Simulation summary

hybrid DFT (HSE06) gives trirutile-type nickel(II) antimonate a calculated minimum direct band gap of 2.85 eV and a calculated SOC-corrected band gap of 2.85 eV. As measured, NiSb2O6 (tetragonal trirutile, P42/mnm) has a band gap of 3.2 eV (powder, nanostructure, UV-vis absorption).
hybrid DFT (HSE06) gives Cs₂CeI₄Cl₂ (space group C2/m) a calculated minimum direct band gap of 1.98 eV, a calculated SOC-corrected band gap of 1.65 eV and a calculated E_g^dir (with SOC) of 1.76 eV.
r²SCAN+rVV10 predicts that AgTeSeCl (space group P21/c) has a calculated minimum direct band gap of 1.40 eV and a calculated SOC-corrected band gap of 1.36 eV.
hybrid DFT (HSE06) predicts that PbCo₂(HPO₄)(PO₄)(OH)·H₂O (space group P2₁/m) has a calculated minimum direct band gap of 4.78 eV and a calculated SOC-corrected band gap of 4.75 eV.
DFT (r2SCAN) predicts that RaCuCmO₂(BO₃) (space group P4bm) has a calculated minimum direct band gap of 0.97 eV.
DFT (r2SCAN) predicts that InZrF5 (space group C2/c) has a calculated minimum direct band gap of 3.56 eV.
GW (G0W0 from r²SCAN) predicts that perovskite YGaO₃ has a calculated minimum direct band gap of 6.43 eV, a QP weight at the VBM of 0.79, a quasiparticle renormalization factor Z at the CBM of 0.84, a calculated SOC-corrected band gap of 6.42 eV and a calculated E_g^dir (with SOC) of 6.42 eV.
hybrid DFT (HSE06) gives CoInCrS₃ (space group P2₁/m) a calculated minimum direct band gap of 0.93 eV.